Task: estimate the PET-OMat-S (machine-learned potential) result for PtNiSi₂ (Pmc2₁) (-0.8% isotropic strain within the (100) plane).
Answer: atomic volume 13.6 Å^3/atom

Task: estimate the PBEsol result for wurtzite GaSb (P6₃mc).
Answer: atomic volume 28.6 Å^3/atom

Task: estimate the PBEsol result for K₆MnSe₄ (P6₃mc) (FM ordering).
Answer: atomic volume 31.9 Å^3/atom
Experimentally, K6MnSe4 (P63mc) has a volume of 32.69 Å³/atom (diffraction).

Q: What does SevenNet-0 (machine-learned potential) give for Na₂PO₈Br (P3)?
A: The atomic volume is 26.4 Å^3/atom.